DFT results

r2SCAN predicts that In3PS3 in Cm has a mean atomic volume of 27.0 Å³ per atom.
r2SCAN+SOC predicts that AlRhZnTa in F-43m has a mean atomic volume of 14.9 Å³ per atom.
Experiment gives unstrained BiVO4 (I41/amd) a volume of 14.63 Å³/atom (diffraction). HISS predicts that tetragonal zircon bismuth vanadium tetraoxide ((001) biaxial strain, ε = +1.5%) has a mean atomic volume of 14.4 Å³ per atom.
PBEsol predicts that AgScSnO4 in I-4 has a mean atomic volume of 17.5 Å³ per atom.
MACE-MPA-0 (machine-learned potential) predicts that MgSrO4 in C2 has a mean atomic volume of 12.7 Å³ per atom.
When Li2S (Fm-3m) is measured, the volume is 15.62 Å³/atom (diffraction). BEEF-vdW gives anticotunnite dilithium sulfide a mean atomic volume of 14.4 Å³ per atom.
HSE06 predicts that BeCu2GeSe4 in I-42m has a mean atomic volume of 20.5 Å³ per atom.
PET-OMat-S (machine-learned potential) predicts that Mg3N2 in R-3c (at 4 GPa) has a mean atomic volume of 11.9 Å³ per atom.